{"formula": "Fe5Al6", "sg": "Immm", "case": "-0.5% biaxial strain in the (010) plane", "xc": "PBEsol+DMFT", "largest lasting moment of a d shell in the paramagnet [μB]": 1.639, "largest instantaneous moment of a d shell [μB]": 2.139}
{"formula": "monoclinic Nb4Ta2Mo", "sg": "C2/m, No. 12", "xc": "PBEsol", "volume [Å³ per atom]": 17.2}
{"formula": "orthorhombic Bi2SnMg", "sg": "Pmmn, No. 59", "xc": "HSE06", "calculated band gap [eV]": 0.00}
{"formula": "monoclinic Mg2GeO4", "sg": "C2/m, No. 12", "xc": "r2SCAN", "density [g/cm³]": 4.462, "mean distance to the nearest neighbour [Å]": 1.904, "lattice constant a [Å]": 10.36, "lattice constant b [Å]": 2.963, "lattice constant c [Å]": 5.108, "β of the conventional cell [°]": 118.4, "measured": "Mg2GeO4 (olivine, Pnma): density 4.018 g/cm³ (298 K)"}
{"formula": "tetragonal Sn2MoNb5", "sg": "P-4m2, No. 115", "xc": "SOGGA11", "density of states within about 0.2 eV of the Fermi level [states/eV per atom]": 1.142}
{"formula": "Mn6Fe3Co2Ni", "sg": "Cc", "xc": "r2SCAN", "volume [Å³ per atom]": 10.1}
{"formula": "ZnSiSe", "sg": "P3m1", "xc": "HSE06", "remark": "without LO-TO splitting", "highest zone-center phonon frequency [cm⁻¹]": 315}
{"formula": "trigonal BeTe", "sg": "P-3m1, No. 164", "xc": "LDA", "volume [Å³ per atom]": 22.0}
{"formula": "HgCd3S3Te", "sg": "R3m", "xc": "r2SCAN", "formation energy [eV per atom]": -0.59}
{"formula": "YCuSTe", "sg": "R-3m", "xc": "r²SCAN+rVV10", "volume [Å³ per atom]": 24.3}
{"formula": "tetragonal Al2Se3", "sg": "I41md, No. 109", "xc": "HSE06", "volume [Å³ per atom]": 27.9, "measured": "Al2Se3 (Cc): volume 24.63 Å³/atom (diffraction)"}
{"formula": "TiIrSi", "sg": "Pnma", "case": "-1% uniaxial strain along [001]", "xc": "r2SCAN", "longest distance from Ti to its first shell of neighbours [Å]": 2.929, "mean transverse strain [%]": 0.336}
{"formula": "orthorhombic CuCoRu2Ta4", "sg": "Amm2, No. 38", "xc": "PBEsol", "density of states within about 0.2 eV of the Fermi level [states/eV per atom]": 0.929, "largest spin moment on one atom [μB]": 0.014}
{"formula": "cubic NiSe2", "sg": "Pa-3, No. 205", "xc": "OFR2", "density of states within about 0.4 eV of the Fermi level [states/eV per atom]": 0.663}
{"formula": "rhombohedral Al2SrAs2", "sg": "R-3m, No. 166", "xc": "SevenNet-l3i5 (machine-learned potential)", "remark": "without LO-TO splitting", "highest zone-center phonon frequency [cm⁻¹]": 353}
{"formula": "AlMo5", "sg": "Cmmm", "case": "+0.75% biaxial strain in the (010) plane", "xc": "PBEsol", "density of states within about 0.2 eV of the Fermi level [states/eV per atom]": 0.817, "energy relative to the unstrained cell [meV/atom]": 1.652, "mean in-plane stress, positive in tension [GPa]": 2.440}
{"formula": "N-Nb2O5", "case": "-3.6% biaxial strain in the (001) plane", "xc": "PET-MAD-S 1.6 (machine-learned potential)", "volume [Å³ per atom]": 13.2, "measured": "unstrained Nb2O5 (C2/c): volume 11.91 Å³/atom (diffraction)"}
{"formula": "cubic SnAlNb6C2", "sg": "Fm-3m, No. 225", "xc": "HSE06", "calculated band gap [eV]": 0.00}
{"formula": "monoclinic Bi4SSeTe4", "sg": "Cm, No. 8", "xc": "r²SCAN+rVV10", "mean electron effective mass [electron masses]": 0.17}
{"formula": "orthorhombic CrV2Si6", "sg": "C222, No. 21", "xc": "BEEF-vdW", "volume [Å³ per atom]": 12.4}
{"formula": "orthorhombic FeZr2Hf4As2", "sg": "Amm2, No. 38", "case": "-3% uniaxial strain along [010]", "xc": "PBEsol", "volume [Å³ per atom]": 18.2}
{"formula": "cubic Ir3SmB", "sg": "Pm-3m, No. 221", "case": "-0.75% biaxial strain in the (001) plane", "xc": "PET-OMat-S (machine-learned potential)", "energy relative to the unstrained cell [meV/atom]": 2.305, "mean in-plane stress, positive in tension [GPa]": -3.239}
{"formula": "triclinic Rh2FeS4", "sg": "P-1, No. 2", "case": "+2% uniaxial strain along [001]", "xc": "PET-OMat-S (machine-learned potential)", "energy relative to the unstrained cell [meV/atom]": 2.559, "uniaxial stress, positive in tension [GPa]": 2.439}
{"formula": "tetragonal Ag3RuSc4", "sg": "P4/mmm, No. 123", "xc": "r²SCAN-L", "volume [Å³ per atom]": 19.1}
{"formula": "tetragonal WFe5Si4", "sg": "P4/mmm, No. 123", "xc": "PBEsol", "calculated band gap [eV]": 0.00}
{"formula": "rhombohedral GaSb2Se", "sg": "R3m, No. 160", "case": "+3.6% shear strain between [0001] and [11-20]", "xc": "GAM", "calculated band gap [eV]": 0.00}
{"formula": "tetragonal NiZnN", "sg": "P4/mmm, No. 123", "xc": "WC", "mean Fermi velocity [10⁵ m/s]": 2.900}
{"formula": "Au3In2", "sg": "P-3m1", "case": "+1.6% biaxial strain in the (10-10) plane", "xc": "PBEsol", "calculated band gap [eV]": 0.00}
{"formula": "trigonal TiCaN2O8", "sg": "P-3, No. 147", "xc": "MACE-MPA-0 (machine-learned potential)", "elastic constant C44 [GPa]": 19.73, "Poisson's ratio (Hill average)": 0.314, "longitudinal speed of sound in a polycrystal [km/s]": 5.976, "transverse speed of sound in a polycrystal [km/s]": 3.111, "elastic Debye temperature [K]": 470.6}
{"formula": "monoclinic V2TiSrO8", "sg": "C2/m, No. 12", "xc": "LDA+U", "remark": "doubtful: it includes the strain energy of another functional's geometry", "energy relative to the P-3m1 structure [meV/atom]": -16.84}
{"formula": "triclinic C14H4S12", "sg": "P-1, No. 2", "case": "at 4 GPa", "xc": "TASK", "calculated smallest direct gap [eV]": 1.012}
{"formula": "Mo2FeB2", "sg": "P4/mbm", "xc": "PBEsol", "remark": "doubtful: two programs disagree under PBEsol", "extinction coefficient at 589 nm": 3.599, "extinction coefficient at 193 nm": 2.763}